## orthorhombic SnHfGeSiO<sub>8</sub> (Pmmm)
TPSS results
computed band-gap energy: 1.63 eV

## cubic PbFeRu<sub>2</sub> (110) surface (Fm-3m), slab thickness = 6.6 Å
PBEsol results
work function Φ: 4.42 eV

## orthorhombic TiSiO<sub>4</sub> (titanium orthosilicate) (Cmmm), (100)-oriented surface, slab thickness = 9.4 Å
LDA+U results
E<sub>vac</sub> − E<sub>CBM</sub>: 6.87 eV

## monoclinic InCuSSe (Cc)
PBE results
bulk modulus B: 58 GPa

## tetragonal AlInSb<sub>2</sub> (P-4m2), Te replacing Sb (TeSb), 1/16 substitution
MS2 results
remark: doubtful: it includes the strain energy of another functional's geometry
substitutional energy: 0.21 eV

## α-zirconium (10-11) surface (P6<sub>3</sub>/mmc), slab thickness = 9.9 Å
PBE results
surface energy γ: 1.58 J/m^2
lab value: Zr (α (hcp), P63/mmc): mean surface energy = 1.9 J/m²

## rutile vanadium dioxide (001) surface, slab thickness = 7.1 Å
PBE results
work function Φ: 4.83 eV
lab value: VO2 (P21/c): work function = 4.81 eV

## Ga6TeSe3S2 (Cm), sheet, 1 layer
PBE+D3(BJ) results
average nearest-neighbor distance ⟨d<sub>NN</sub>⟩: 2.441 Å
geometric thickness (center to center of the outermost atoms): 4.983 Å
a: 6.517 Å

## rhombohedral Al<sub>2</sub>Ga<sub>2</sub>InSb<sub>5</sub> (R3m)
PBEsol results
a: 4.397 Å
lattice parameter c: 53.85 Å
density: 5.067 g cm⁻³
average nearest-neighbor distance ⟨d<sub>NN</sub>⟩: 2.671 Å
closest atom–atom distance: 2.642 Å

## trigonal Si<sub>3</sub>GeSn<sub>2</sub> (P3m1)
PET-OMAD-S (machine-learned potential) results
atomic volume: 24.6 Å3/atom

## MgSn5O6 (Pmm2), sheet, 1 layer
HSE06@PBE results
computed band-gap energy: 3.59 eV

## hexagonal Cu<sub>2</sub>InSb (P-6m2)
PBE results
remark: without LO-TO splitting
highest phonon wavenumber at q = 0 (without LO–TO splitting): 215 cm⁻¹

## α-Si3N4 (P31c), Ga substituting for Si (site 1 of 2), 1 in 12
MACE-MPA-0+D3(BJ) (machine-learned potential) results
substitutional energy: 3.04 eV

## trigonal ZnMgO<sub>2</sub> (P3m1), neutral Zn vacancy (VZn), 36 atoms per supercell
PBE results
mean outward displacement of first-shell atoms from the defect site: 0.255 Å
maximum host-atom displacement: 0.375 Å

## orthorhombic In<sub>2</sub>Al<sub>2</sub>P<sub>3</sub>As (Amm2)
PBEsol results
mean Al–neighbor distance (4 nearest neighbors): 2.409 Å

## In2Ga6TeSe7 (P3m1)
PBE+D3(BJ) results
a: 3.875 Å
lattice parameter c: 32.41 Å

## ZnO (zinc oxide)
HSE06@PBE results
computed band-gap energy: 2.58 eV
lab value: band gap = 3.2 eV (wurtzite)

## As<sub>2</sub>Te<sub>3</sub> (arsenic telluride), freestanding sheet
HSE03 results
ionization energy: 5.00 eV

## face-centered tetragonal indium (001) surface, slab thickness = 20.2 Å
vdW-DF-cx results
work function Φ: 4.04 eV
lab value: In (I4/mmm): work function = 4.12 eV

## rhombohedral GaAlAsBi (R3m), Zn replacing Ga (ZnGa), 1/7 substitution
PBE results
DOS within ~0.4 eV of E<sub>F</sub>: 0.114 states/eV per atom

## trigonal Al<sub>2</sub>SrSi<sub>2</sub> (11-20) surface (P-3m1), slab thickness = 12.5 Å
r2SCAN results
E<sub>vac</sub> − E<sub>CBM</sub>: 3.37 eV

## rhombohedral Ga<sub>2</sub>PSb (R3m), neutral Ga-on-Sb antisite defect (GaSb) (site 1 of 2), 32 atoms per supercell
PBE results
computed E<sub>gap</sub> (HOMO-LUMO): 0.000 eV

## orthorhombic La<sub>2</sub>SrO<sub>4</sub> (Cmcm)
PBE results
bulk modulus B: 90 GPa

## YSc2InAlN5 (Imm2)
PBEsol results
atomic volume: 11.6 Å3/atom

## orthorhombic NiSi (nickel monosilicide) (Pmmn)
MACE-MPA-0 (machine-learned potential) results
remark: doubtful: it relaxed to a cell whose proportions differ from the given one's by over 8%
atomic volume: 11.5 Å3/atom
lab value: NiSi (Pnma): volume = 12.10 Å³/atom (diffraction)

## cubic In<sub>3</sub>GaN<sub>4</sub> (P-43m)
PBEsol results
a: 4.856 Å

## hexagonal MoTiS<sub>2</sub>Te<sub>2</sub> (P-6m2), Nb replacing Mo (NbMo), with 11.1% niobium
PBE+D3(BJ) results
DOS within ~0.4 eV of E<sub>F</sub>: 0.646 states/eV per atom
spin polarisation in the vicinity of the Fermi level: 10.26 %
net μ<sub>spin</sub> per cell: 2.034 Bohr magnetons
largest on-site spin moment: 0.205 Bohr magnetons

## rock salt scandium nitride (001) surface, slab thickness = 17.9 Å
PW91 results
DOS within ~0.2 eV of E<sub>F</sub>: 0.018 states/eV per atom

## monoclinic Zn<sub>3</sub>Be<sub>2</sub>Se<sub>2</sub>Te<sub>3</sub> (Cm), neutral Te-on-Se antisite defect (TeSe) (next to 4 Be), 30-atom supercell, referenced to the pure elements
PBE results
energy of formation: 0.43 eV

## CdTe (cadmium telluride), (10-10) thin film, roughly 12 Å in thickness, outermost Te sites occupied by S
PBE0@PBE results
ionization energy: 6.39 eV

## monoclinic Si<sub>7</sub>Ge (Cm), In replacing Ge (InGe), 1/4 substitution
PBE results
substitutional energy: 1.24 eV

## beta-tin nitride (0001) surface, slab thickness = 8.6 Å
HSEsol results
ionization energy: 6.52 eV
lab value: Sn3N4 (Fd-3m): ionisation energy = 5.9 eV (film)